First-principles data

O3-NaScO₂, at 8 GPa by HSEsol -> theoretical VBM–CBM gap 5.80 eV
Hf₂Au in I4/mmm, #139, +0.8% biaxial strain in the (001) plane by LDA -> theoretical VBM–CBM gap 0.00 eV
zinc blende SiC, +3.6% shear strain between [001] and [110] by PBE0 -> theoretical VBM–CBM gap 2.77 eV [experiment: unstrained SiC (cubic, F-43m): band gap 2.39 eV (300 K)]
NbWCo₆ in P6̄m2, #187 by PBEsol -> theoretical VBM–CBM gap 0.00 eV
Cu₃Rh in Pm3̄m, #221 by rSCAN -> theoretical VBM–CBM gap 0.00 eV
zinc blende CdTe, at 3 GPa by HSE03 -> theoretical VBM–CBM gap 1.49 eV [experiment: CdTe (F-43m) at ambient pressure: band gap 1.44 eV]
wurtzite ZnO, -0.5% biaxial strain in the (0001) plane by HSE06@PBE -> theoretical VBM–CBM gap 2.58 eV [experiment: unstrained ZnO (P63mc): band gap 3.25 eV (direct)]
rock salt PbSe in Fm3̄m, #225 by PBE -> theoretical VBM–CBM gap 0.30 eV [experiment: band gap 0.26 eV (halite, 298 K)]
hexagonal close-packed Lu, +2% biaxial strain in the (0001) plane by PBE -> theoretical VBM–CBM gap 0.00 eV [experiment: unstrained Lu (P63/mmc): band gap 0 eV (a metal, no gap)]
SrMg₂Sb₂ in P3̄m1, #164 by r2SCAN -> theoretical VBM–CBM gap 1.33 eV
CsRbI₂ in P4/mmm, #123 by PBEsol -> theoretical VBM–CBM gap 3.76 eV
TlYSe2 in I4/mcm by HSE06@PBE -> theoretical VBM–CBM gap 1.89 eV
wurtzite AlN in P63mc, +4.5% biaxial strain in the (0001) plane, other dimensions held by GW (G0W0@PBE) -> theoretical VBM–CBM gap 4.72 eV [experiment: unstrained AlN (2H, P63mc): band gap 6.2 eV (direct)]
Ta₂PtAl₅ in P4/mmm, #123 by PW91 -> theoretical VBM–CBM gap 0.00 eV
B1 SrS by HSE06 -> theoretical VBM–CBM gap 3.38 eV [experiment: band gap 4.3 eV (face-centred cubic)]
MgZnSSe in P3m1, #156, -1.5% biaxial strain in the (0001) plane by GLLB-SC -> theoretical VBM–CBM gap 3.18 eV
Ag₂Au in R3̄m, #166 by PBE -> theoretical VBM–CBM gap 0.00 eV
rhombohedral KNbO₃ in R3m, #160, at 4 GPa by GW (G0W0@PBE) -> theoretical VBM–CBM gap 3.22 eV
PdS in P4₂/mmc, #131, on the lattice of PtS by PBEsol -> theoretical VBM–CBM gap 0.00 eV [experiment: unstrained PdS (P42/m): band gap 1.6 eV]
LaAgSb2 in P4/nmm by optB88-vdW -> theoretical VBM–CBM gap 0.00 eV [experiment: band gap 0 eV (a metal, no gap)]
antifluorite Na2S in Fm-3m by GW (G0W0@PBE) -> theoretical VBM–CBM gap 4.24 eV
zeta′-Au₅Sn by LDA (VWN) -> theoretical VBM–CBM gap 0.00 eV [experiment: band gap 0 eV (a metal, no gap)]
MgZn₂O₃ in I4̄m2, #119, +3% uniaxial strain along [001] by PBEsol -> theoretical VBM–CBM gap 1.35 eV [experiment: MgZn2O3 (alloy, P63mc): band gap 3.99 eV (film, optical transmission)]
hexagonal diamond Si in P6₃/mmc, #194, +0.75% shear strain between [1-100] and [11-20] by GFN1-xTB (tight binding) -> theoretical VBM–CBM gap 0.41 eV [experiment: unstrained Si (4-layer polytype, P63/mmc): band gap 1.2 eV (optical transmission)]